First-principles data

## TiSSe in R3m, #160
LDA results
volume per atom: 19.4 A^3/atom

## La₂NiZnSb₄ in P4̄m2, #115, -1.6% (110) biaxial strain
PBEsol results
volume per atom: 23.6 A^3/atom

## Al₃As₂Sb in Cm, #8
PBE+D4 results
volume per atom: 24.8 A^3/atom

## OsTe₂ (osmium ditelluride) in Pa3̄, #205
PBEsol results
volume per atom: 21.8 A^3/atom
experimental value: volume = 21.81 Å³/atom (diffraction)

## B2 NiMn, -4.5% [111] uniaxial strain
MEAM (force field) results
volume per atom: 11.4 A^3/atom
experimental value: unstrained NiMn (Pm-3m): volume = 13.23 Å³/atom (diffraction)

## In3P2As in P3m1
r2SCAN results
volume per atom: 26.6 A^3/atom

## LiBeAs in P4/nmm, #129, +2.25% (110) biaxial strain
SevenNet-0 (machine-learned potential) results
volume per atom: 14.7 A^3/atom
experimental value: unstrained LiBeAs (P4/nmm): volume = 14.57 Å³/atom (diffraction)

## Mo₃ReS₈ in Pm, #6, -0.8% (001) biaxial strain
GFN1-xTB (tight binding) results
remark: doubtful: it relaxed to a cell whose proportions differ from the given one's by over 8%
volume per atom: 17.3 A^3/atom

## Cu₂GaAlO₄ in Pnnm, #58
PBEsol results
volume per atom: 10.4 A^3/atom

## In₃GaP₂As₂ in Amm2, #38
CHGNet 0.3.0 (machine-learned potential) results
volume per atom: 26.3 A^3/atom

## α-tungsten carbide
RPBE results
volume per atom: 10.6 A^3/atom
experimental value: volume = 10.38 Å³/atom (diffraction)

## Pt₂Pd₃Ge₂Si₃ in P3m1, #156, at a pressure of 10 GPa
r2SCAN results
volume per atom: 15.7 A^3/atom

## Ga₃PAs₂ in Cm, #8
PBE+D3(BJ) results
volume per atom: 22.3 A^3/atom

## LiBiZr2Se6 in Pmm2
LDA results
volume per atom: 28.2 A^3/atom

## BaCaZr₂O₆ in Fm3̄m, #225
LDA results
volume per atom: 14.0 A^3/atom

## NaFeO₂ (sodium ferrite) in R3̄m, #166, collinear AFM, moments changing sign from one (101̄1) plane to the next
LDA results
volume per atom: 9.0 A^3/atom
experimental value: NaFeO2 (Pna21): volume = 13.60 Å³/atom (diffraction)